First-principles data

When spinel MoLi2O4 is calculated with r²SCAN (remark: doubtful: it includes the strain energy of another functional's geometry), the ΔHf is -2.31 eV atom⁻¹. When MoLi2O4 (hexagonal, R-3) is measured, the formation enthalpy is -1521 kJ/mol. We ran PBE+D3(BJ) on GeSnS3Se in P3m1 and found that its ΔHf is -0.37 eV atom⁻¹. We ran GFN1-xTB (tight binding) on Ti3NbO8 in P6_3mc, #186 and found that its volume per atom is 10.2 Å^3/atom. We ran MACE-MPA-0 (machine-learned potential) on rutile (TiO2) and found that its volume per atom is 10.7 Å^3/atom. Experiment gives TiO2 (P42/mnm) a volume of 10.41 Å³/atom (diffraction). When Cu5In3O4 in C2/m, #12 is calculated with SevenNet-0 (machine-learned potential), the volume per atom is 16.0 Å^3/atom. When a free-standing 2D crystal of SnTaSe4 (+3% uniaxial strain along the shortest lattice vector, other dimensions fixed) is calculated with GGA-PBEsol, the work function φ is 5.35 eV. When NaH2As3O9 in P-1, #2 (under biaxial strain of -1% in the (001) plane) is calculated with GGA-PBEsol, the volume per atom is 11.6 Å^3/atom. When unstrained NaH2As3O9 (P-1) is measured, the volume is 11.56 Å³/atom (diffraction). We ran DFT-LDA on Ga3N2P in Imm2, #44 and found that its mass density is 5.488 g/cm³, its mean nearest-neighbour (NN) spacing is 2.001 Å, its cell parameter a is 3.364 Å, its b-axis length is 10.16 Å, its lattice constant c is 4.749 Å and its Ga-site bond distance averaged over the first neighbor shell is 1.974 Å. When IrY in Pm-3m, #221 (using the LuIr cell parameters) is calculated with LAK, the calculated band-gap energy is 0.00 eV. We ran GGA-PBEsol on CsGeBrI2 in P4/mmm, #123 (using the CsGeClI2 cell parameters) and found that its mean nearest-neighbour (NN) spacing is 3.006 Å and its average Br-site bond length (2 nearest neighbors) is 2.588 Å. When ordered Ta0.25Nb0.75C in Pmmm, #47 is calculated with GGA-PBE, the density of states within about 0.2 eV of the Fermi energy is 0.349 states/eV per atom. When La5AgPb3 in P63/mcm is calculated with GGA-PBE, the density of states within about 0.4 eV of the Fermi energy is 1.019 states/eV per atom.